Calculated properties

When the (10-10) surface plane of Mo2Zn (P-3m1) (7.7 Å film) is calculated with HSE06, the calculated band-gap energy is 0.0 eV.

We ran r2SCAN on a neutral As vacancy in Cs2AgAs (Cmcm) (32-atom cell) and found that its avg. 1NN radial relaxation around the defect (+ outward, − inward) is -0.084 Å and its maximum displacement of a host atom from its unrelaxed position is 0.267 Å.

We ran PBEsol on the (100) surface plane of FeCo3 (I4/mmm) (5.2 Å film) and found that its calculated band-gap energy is 0.0 eV.

When V5S8 (C2/m) is measured, the ordered moment is 1.5 μB (for V, neutron diffraction). When V5S8 (C2/m) is calculated with r2SCAN+D3(BJ), the max. atomic spin moment ms is 1.933 Bohr magnetons.

We ran HSE06 on Ta9Zn2Pd25 (Cm) (close pair) (remark: doubtful: it includes the strain energy of another functional's geometry) and found that its pair interaction energy (negative = attractive) is 0.475 eV.

When NaLiTa2S4 (P-3m1) is calculated with r2SCAN+D3(BJ)-ATM, the electron effective mass is 0.53 m₀.

When the neutral aluminum vacancy (VAl) in SrAl2Te4 (Cccm) (28-atom cell) is calculated with r2SCAN+D3(BJ) (remark: doubtful), the cell spin magnetic moment is 0.111 Bohr magnetons and the max. atomic spin moment ms is 0.033 Bohr magnetons.

We ran WC on N substituting for O (site 1 of 3) in AlHfNbO6 (P42nm) (8.33% N) (remark: doubtful) and found that its calculated largest energy gap near the Fermi level is 1.125 eV.

When InAl3As2Sb2 (Cmm2) is calculated with SevenNet-l3i5 (machine-learned potential), the bulk modulus is 55 GPa.

When WRuCu2 (P4/mmm) is calculated with PBEsol, the density of states N(E) averaged over approximately EF ± 0.4 eV is 0.709 states/eV per atom, the VRH shear modulus G is 75.66 GPa, the Hill-averaged Young's modulus is 206.0 GPa, the c11 is 338.5 GPa, the c12 is 255.1 GPa and the c13 is 200.6 GPa.

We ran HSE06 on a fluorine substitutional on oxygen (FO) in K2Pb2O3 (I2_13) (1 in 12) (remark: doubtful: it includes the strain energy of another functional's geometry) and found that its substitutional energy is -0.6 eV.

We ran r2SCAN on Zn substituting for Ag in BaMg2AgIn (I4mm) (20% Zn) and found that its lattice parameter a is 4.859 Å, its c-axis lattice parameter is 12.01 Å, its average distance from the impurity site to the 5 nearest atoms is 2.828 Å and its change in cell volume per atom is -0.169 %.

We ran optB88-vdW on Zn2CuAg (Imma) and found that its density of states N(E) averaged over approximately EF ± 0.4 eV is 0.263 states/eV per atom.

We ran r2SCAN on LiTbSe2 (R-3m) (remark: doubtful: it includes the strain energy of another functional's geometry) and found that its ΔEf is -2.0 eV per atom.

When ordered ZnS0.125Se0.875 (P1) is calculated with HSE06, the calculated largest energy gap near the Fermi level is 2.454 eV and the calculated energy separation between the highest filled and lowest empty states is 2.454 eV.

When the (010) surface plane of ordered CdS0.6Se0.4 (Imm2) (10.5 Å film) is calculated with r2SCAN, the VBM depth below vacuum is 6.1 eV.

When CaCoF4 (I4_1/a) is calculated with HSE06, the ΔEf is -3.3 eV per atom.

When the (11-20) surface plane of AuIn2Sn2Sb (R-3m) (5.4 Å film) is calculated with r2SCAN (remark: doubtful), the density of states N(E) averaged over approximately EF ± 0.2 eV is 0.543 states/eV per atom.

When a tin substitutional on titanium (SnTi) (site 4 of 4) in HfZr2Ti5N4 (Pmm2) (1 in 15) is calculated with HSE06, the density of states N(E) averaged over approximately EF ± 0.4 eV is 0.373 states/eV per atom.

We ran r2SCAN on AgCu (P4/nmm) and found that its ΔEf is 0.0 eV per atom.

We ran HSEsol on a slab model of the (010) surface of Ag2PdF4 (about 9 Å thick (on the ordered crystal's own axes), with Br for the outermost F) and found that its calculated band-gap energy is 2.6 eV.

When Cl substituting for O (site 1 of 2) in Mg2FeTaO6 (R3) (16.7% Cl) is calculated with PBEsol+U (remark: not the ground state), the cell spin magnetic moment is 4 Bohr magnetons and the max. atomic spin moment ms is 3.731 Bohr magnetons.

We ran HSE06 on the neutral tellurium vacancy (VTe) (site 4 of 9) in InSb5Te9 (P3m1) (45-atom cell) and found that its calculated largest energy gap near the Fermi level is 0.217 eV and its calculated energy separation between the highest filled and lowest empty states is 0.217 eV.

When the (010) surface plane of TiNiAl6 (C2/m) (9.8 Å film) is calculated with LDA, the WF is 4.2 eV.